Computed values

crystal & symmetry & system & theory & remark & result & expt. \\
\hline
AuGaS2 (11-20) & R-3m & slab thickness = 5.4 Å & HSE06 & doubtful: the cell's symmetry or starting geometry may have kept it from a lower structure & calculated band gap 2.30 eV & - \\
zirconium titanate & Pmma & - & HSE06 & - & calculated band gap 3.42 eV & ZrTiO4 (alloy, Pbcn): band gap = 3.65 eV (diffuse reflectance at room temperature) \\
Hf3Pt4Si4 & C2/m & Ge incorporated on the Si sublattice (Ge_Si) (next to 3 Hf and 6 Pt), 1 out of 12 & BEEF-vdW & doubtful: it includes the strain energy of another functional's geometry & substitution energy 0.79 eV & - \\
O1-NiO2 & P-3m1 & P substituting for Ni, 1 in 9 & r²SCAN+D3(BJ) & doubtful & substitution energy -3.90 eV & - \\
Au4ZnGe & Fddd & (100) surface, 9.4 Å film & LDA & doubtful & density of states within about 0.2 eV of the Fermi level 0.279 states/eV per atom & - \\
Ba5SnS6 & C2/m & - & DD-RSH-CAM & - & calculated widest gap near the Fermi level 3.060 eV; calculated gap between filled and empty levels 3.060 eV & - \\
Cr2N5Zr3 (100) & C2/m & slab thickness = 4.4 Å & PBEsol & - & density of states within about 0.2 eV of the Fermi level 0.444 states/eV per atom; spin polarisation near the Fermi level -39.47 %; largest spin moment on one atom 1.127 μB & - \\
cubic aluminum phosphide & - & Ni incorporated on the Al sublattice (Ni_Al), 1 out of 27 & r²SCAN+rVV10 & - & net spin moment of the cell 2.997 μB; largest spin moment on one atom 1.324 μB & - \\
CoTi3 & Cmcm & neutral O at an interstitial site (O_i), 24-atom simulation cell, Co-rich chemical potentials & r2SCAN & - & formation energy -3.80 eV & - \\
BiIn9Sn2 & P4/mmm & neutral In monovacancy (V_In) (site 4 of 4), 24-atom supercell & PBEsol & - & mean outward shift of the defect site's first shell of neighbours -0.082 Å; largest shift of a host atom 0.182 Å & - \\
Cd4PbTe5 & Imm2 & - & HSE06 & - & lattice constant a 4.674 Å; lattice constant b 24.16 Å; lattice constant c 6.668 Å; density 5.711 g/cm³; mean distance to the nearest neighbour 2.870 Å; shortest distance between two atoms 2.836 Å & - \\
Hf2Ni4Sb4Zr & I-42m & neutral Ni monovacancy (V_Ni), 33-site supercell, all Δμ = 0 relative to the elemental phases & HSE06 & doubtful: it includes the strain energy of another functional's geometry & formation energy 1.68 eV & - \\
CaF2 & Fm-3m & (311) surface, 6.5 Å film & r2SCAN & - & ionization potential 8.37 eV & CaF2 (Fm-3m): ionisation energy = 11.96 eV (printed as work function, Fermi energy plus half the gap) \\
hexagonal K$_2$HfH$_6$ & P-62m, No. 189 & Rb on the K site, 1 in 12 & PET-OMAD-S (machine-learned potential) & - & substitution energy 0.18 eV & - \\
As2Bi4S3 & P-3m1 & neutral As-on-S antisite (As_S) (6-fold site), 36-site supercell, all Δμ = 0 relative to the elemental phases & optB88-vdW & - & formation energy 1.62 eV & - \\
SrCu3Si2 & P63/mmc & (10-10) surface, 7.0 Å film & PBEsol & - & density of states within about 0.2 eV of the Fermi level 0.471 states/eV per atom & - \\
LaPt2PdSi2 & P-3m1 & - & PBEsol & - & volume 17.7 Å³ per atom & - \\
In2Al2BAs3P2 & Cm & - & r2SCAN & doubtful & hole mass (harmonic mean over directions) 0.344 m_e & - \\
SSe7Zr4 & R3m & - & GW (G₀W₀@r²SCAN) & - & calculated band gap 0.77 eV & - \\
NiSe4V2 (010) & C2/m & slab thickness = 8.3 Å & SG4 & - & density of states within about 0.2 eV of the Fermi level 0.868 states/eV per atom & - \\
GaIn5P2Sb4 & Pmm2 & Sn incorporated on the In sublattice (Sn_In) (site 4 of 5), 1 out of 10 & PBEsol & doubtful: it includes the strain energy of another functional's geometry & substitution energy 0.46 eV & - \\
CdGaNO2Zn & P2_1 & - & SevenNet-l3i5 (machine-learned potential) & - & formation energy -0.99 eV per atom & - \\
BFeY & P4/nmm & - & PBEsol & - & lattice constant a 3.513 Å; lattice constant c 7.558 Å; density 5.538 g/cm³; mean distance to the nearest neighbour 2.277 Å; shortest distance between two atoms 2.014 Å & - \\
Bi2SeTe2 (010) & P2_1/m & slab thickness = 8.7 Å & HSE06 & - & surface energy 0.15 J/m² & - \\
Cd3PbSSe3 & Pmm2 & neutral Se monovacancy (V_Se) (next to 3 Cd and 1 Pb), 32-atom supercell & PBEsol & - & calculated widest gap near the Fermi level 1.032 eV; calculated gap between filled and empty levels 1.032 eV & - \\
P3Ti5 & P6_3/mcm & - & optB86b-vdW & - & density of states within about 0.4 eV of the Fermi level 0.870 states/eV per atom & - \\
BaLa2S4 & I-42d & - & HISS & - & calculated widest gap near the Fermi level 3.392 eV; calculated gap between filled and empty levels 3.392 eV & - \\
PdPt3 (0001) & P6_3/mmc & slab thickness = 7.0 Å & MACE-MPA-0 (machine-learned potential) & - & surface energy 1.36 J/m² & - \\
Zr6PdBi2 & P31m & Cd substituting for Bi, 1 in 6 & SevenNet-l3i5 (machine-learned potential) & - & substitution energy 0.98 eV & - \\
CdHg2Se2Te3Zn2 & Cm & - & HSE06 & - & mean distance from Cd to its 4 nearest neighbours 2.779 Å; mean distance from Zn to its 4 nearest neighbours 2.620 Å & - \\
As2Hf3Sb2Zr & P3m1 & neutral As self-interstitial (As_i), 32-site supercell, all Δμ = 0 relative to the elemental phases & vdW-DF3-opt2 & doubtful: it includes the strain energy of another functional's geometry & formation energy 2.78 eV & - \\
I6NbZr & C2/m & - & PBEsol+DMFT & - & calculated band gap 0.00 eV & - \\